First-principles data

Rb2LiCuTe2 (space group P-4m2)
functional: r2SCAN+rVV10
V/N: 29.8 Å³ per atom

K$_2$NiP (space group P$\bar{6}$m2, no. 187)
functional: r2SCAN+rVV10
V/N: 27.7 Å³ per atom

K$_2$CuBAs$_2$ (space group C2/m, no. 12)
functional: r2SCAN+rVV10
V/N: 26.9 Å³ per atom

BaAc2Te3S3 (space group Pmmn)
functional: r2SCAN+rVV10
V/N: 29.8 Å³ per atom

MnB (space group Cmcm)
functional: r²SCAN
V/N: 8.3 Å³ per atom
lab value: MnB (Pnma): volume 8.58 Å³/atom (diffraction)

Li2MgBr4 (space group Pmn21)
functional: r²SCAN
V/N: 28.7 Å³ per atom

Li$_5$Sn$_2$ (space group R$\bar{3}$m, no. 166)
functional: r²SCAN
V/N: 18.0 Å³ per atom
lab value: volume 18.37 Å³/atom (diffraction)

ZrNiPt2 (space group Cmcm)
functional: r²SCAN
V/N: 15.2 Å³ per atom

Th$_2$BiSb (space group P4/mmm, no. 123)
functional: r²SCAN
V/N: 33.3 Å³ per atom

MgRu2Si2 (space group I4/mmm)
functional: r²SCAN
V/N: 15.7 Å³ per atom

V6Si5 (space group Ibam)
functional: r²SCAN
V/N: 12.9 Å³ per atom
lab value: volume 13.22 Å³/atom (diffraction)

Al$_2$Ge$_2$O$_7$ (space group C2/m, no. 12)
functional: HSE
V/N: 10.7 Å³ per atom
lab value: Al2Ge2O7 (C2/c): volume 11.39 Å³/atom (diffraction)

stannite copper zinc germanium sulfide (space group I$\bar{4}$2m, no. 121)
functional: HSE
V/N: 18.9 Å³ per atom

CsAgCdTe$_2$ (space group P2$_1$/c, no. 14)
functional: r2SCAN+rVV10
V/N: 33.2 Å³ per atom

C15 LaRu$_2$ (space group Fd$\bar{3}$m, no. 227)
functional: r²SCAN
V/N: 18.9 Å³ per atom
lab value: volume 19.05 Å³/atom (diffraction)

HfH2Br2 (space group P-4m2)
functional: optB86b-vdW
V/N: 18.2 Å³ per atom

BaGaO(BO$_3$) (space group P3, no. 143)
functional: r²SCAN
V/N: 14.2 Å³ per atom

HfTaOs2 (space group Fm-3m)
functional: r²SCAN
V/N: 16.4 Å³ per atom

LiTlI$_2$ (space group I4/mcm, no. 140)
functional: r2SCAN+rVV10
V/N: 32.9 Å³ per atom

LiGeSbTe$_3$ (space group R3m, no. 160)
functional: r2SCAN+rVV10
V/N: 29.4 Å³ per atom

LaMgCuSb2 (space group P3m1)
functional: r²SCAN
V/N: 27.0 Å³ per atom

DyTaO4 (space group P2/c)
functional: r²SCAN
V/N: 12.2 Å³ per atom
lab value: volume 12.36 Å³/atom (diffraction)

KBi (space group Imma, no. 74)
functional: vdW-DF-cx
V/N: 34.1 Å³ per atom

KSrSbO$_3$ (space group R3m, no. 160)
functional: r2SCAN+rVV10
V/N: 19.7 Å³ per atom